Computed values

trigonal Hf2ZrO6 (space group P-31m, no. 162) by r2SCAN+D4 => average volume per atom 14.2 Å3/atom
PuMoH9 (space group P-6m2) by r²SCAN => average volume per atom 7.9 Å3/atom
orthorhombic Ru2SiAs (space group Pmn2_1, no. 31) by r²SCAN => average volume per atom 14.2 Å3/atom
tetragonal Cs4NiAg2O2 (space group I4/mmm, no. 139) by GGA-PBE => average volume per atom 39.0 Å3/atom
orthorhombic Cs2KAgO2 (space group Pnnm, no. 58) by r2SCAN+rVV10 => average volume per atom 25.2 Å3/atom
cubic Gd3GaN (space group Pm-3m, no. 221) by r²SCAN => average volume per atom 22.1 Å3/atom
cubic Li2PdSb (space group F-43m, no. 216) by r²SCAN => average volume per atom 15.9 Å3/atom
Cu3Au-type Pd3Sn by GGA-PBE => average volume per atom 16.5 Å3/atom [experimental value: volume = 15.61 Å³/atom (diffraction)]
monoclinic Na4FeO2F3 (space group P2_1/m, no. 11) by r2SCAN+U => average volume per atom 11.4 Å3/atom
monoclinic La3ThO5N (space group Pm, no. 6) by HSE => average volume per atom 16.2 Å3/atom
Na3MnSb2 (space group I-42d) by r²SCAN => average volume per atom 28.6 Å3/atom
rhombohedral KLi2Sb (space group R-3m, no. 166) by r²SCAN => average volume per atom 27.9 Å3/atom